Calculated properties

Crystal & Space group & Case & Method & Computed electronic band gap [eV] & measured \\
\hline
Na2CdGe2S6 & Cc, #9 & r²SCAN-relaxed geometry & G₀W₀@r2SCAN, plus r2SCAN's shift by spin-orbit coupling & 4.07 & - \\
hexaindium heptasulfide (In6S7) & P2_1/m, #11 & r²SCAN-relaxed geometry & G₀W₀@HSE06 & 1.21 & band gap = 0.93 eV (optical band-edge spectroscopy) \\
chalcopyrite AgAlSe2 & I-42d & - & r2SCAN0 & 3.37 & band gap = 2.55 eV \\
LiCu3TiS4 & P-43m, #215 & - & optB86b-vdW & 1.54 & band gap = 2.23 eV (powder, diffuse reflectance) \\